Simulation summary

Ca2Al2O5 (Ima2)
functional: r²SCAN
density: 3.50 g/cm³
energy above competing phases: -1 meV/atom
cohesive energy: 6.15 eV/atom
lab value: density = 3480 kg/m³ (orthorhombic, prepared at 2500 MPa, X-ray density)

hexagonal molybdenum mononitride (MoN) (P6$_{3}$/mmc)
functional: r²SCAN
width of the hyperbolic range of photon energy: 0.00 eV
chroma C*: 24
lightness L*: 82
redness a*: 3
yellowness b*: 24
least plasma energy over polarisations: 3.49 eV

orthorhombic MgSiN2 (Pna21)
functional: Boltzmann equation in r²SCAN
share of the lattice thermal conductivity that is tunnelling between modes at 300 K by the Boltzmann equation in r2SCAN: 0.53 %
ratio of the best direction's lattice thermal conductivity to the worst's at 300 K by the Boltzmann equation in r2SCAN: 1.13
lattice thermal conductivity in its worst direction at 300 K by the Boltzmann equation in r2SCAN: 53.59 W/(m K)
mean width of the phonons, as a share of their frequency, at 300 K by the Boltzmann equation in r2SCAN: 0.41 %
mean lattice thermal conductivity in r2SCAN at 300 K: 58.22 W/(m K)
lab value: thermal conductivity = 23 W/(m K) (polycrystal, 300 K)

tetragonal Pd$_{7}$InAs$_{2}$ (I4/mmm)
functional: r²SCAN
product of λ and the phonons' mean square energy: 66.3 meV²
logarithmic mean energy of the phonons that couple in r2SCAN, with any correction for spin-orbit coupling: 10.0 meV

FeAu4 (I4/m)
functional: GGA-PBEsol
largest spin polarisation along any direction of a current that phonons alone scatter: 0.00 %
size of the mean spin polarisation of a current that phonons alone scatter: 0.00 %
phonon-limited resistivity at 300 K along the best direction: 17.99 μΩ cm

tetragonal SrPd$_{2}$Ga$_{2}$(102) (P4/nmm)
functional: r²SCAN
surface energy: 1.0 J/m2

cubic Ni$_{7}$Ge(111) (Fm$\bar{3}$m)
functional: r²SCAN
surface energy: 1.9 J/m2

hexagonal CaGa$_{2}$P$_{2}$ (P6$_{3}$/mmc)
functional: r²SCAN+rVV10
volume: 21 Å³/atom